Calculated properties

| Crystal | Space group | observed | Functional | Cell volume per atom [A^3/atom] |
|---|---|---|---|---|
| Mn$_{4}$CoS$_{8}$ | C2/m, No. 12 | - | DFT-PBEsol | 13.7 |
| CoSrOSe | P6$_{3}$mc, No. 186 | - | r2SCAN+rVV10 | 19.7 |
| calcite-type AlBO3 | R-3c | volume 7.91 Å³/atom (diffraction) | r2SCAN+D4 | 7.9 |
| Li3Mn2Fe3O8 | R-3m | - | r2SCAN+U | 9.6 |